{"formula": "lanthanum nitride (LaN)", "sg": "Fm-3m", "case": "in the unit cell of HoN", "xc": "PBEsol", "bulk elastic modulus [GPa]": 289, "experiment": "LaN (rocksalt (B1), Fm-3m): bulk modulus = 135 GPa (powder, 300 K, high-pressure XRD)"}
{"formula": "cadmium selenide (CdSe)", "sg": "Fm-3m", "case": "orthorhombic Pmmn starting cell", "xc": "PBE+D3(BJ)", "bulk elastic modulus [GPa]": 69, "experiment": "bulk modulus = 74 GPa (6-coordinate, high-pressure phase)"}
{"formula": "V3NbC4", "sg": "Pm-3m", "xc": "r2SCAN", "bulk elastic modulus [GPa]": 312}
{"formula": "Fe2Co5Cu3", "sg": "P3m1", "xc": "SevenNet-0 (machine-learned potential)", "bulk elastic modulus [GPa]": 116}
{"formula": "Au2SbBi", "sg": "P4/mmm", "xc": "SevenNet-l3i5 (machine-learned potential)", "bulk elastic modulus [GPa]": 74}
{"formula": "Al3Ti2C4", "sg": "P63/mmc", "xc": "PET-MAD-S 1.6 (machine-learned potential)", "bulk elastic modulus [GPa]": 174}
{"formula": "ZrWSSe3", "sg": "P3m1", "xc": "GFN1-xTB (tight binding)", "remark": "doubtful: it relaxed to a cell whose proportions differ from the given one's by over 8%", "bulk elastic modulus [GPa]": 52}
{"formula": "Ti2CaBaO6", "sg": "Cmcm", "xc": "rigid-ion Morse (force field)", "remark": "doubtful", "bulk elastic modulus [GPa]": 169}
{"formula": "Ir4HfSc", "sg": "F-43m", "xc": "PET-OMat-S (machine-learned potential)", "bulk elastic modulus [GPa]": 231}
{"formula": "ScMgKN2", "sg": "P-4m2", "xc": "r2SCAN", "bulk elastic modulus [GPa]": 51}
{"formula": "palladium (Pd)", "xc": "r2SCAN", "bulk elastic modulus [GPa]": 184, "experiment": "bulk modulus = 180 GPa (fcc)"}
{"formula": "Bi2AlGa", "sg": "P3m1", "xc": "PET-OMat-S (machine-learned potential)", "bulk elastic modulus [GPa]": 36}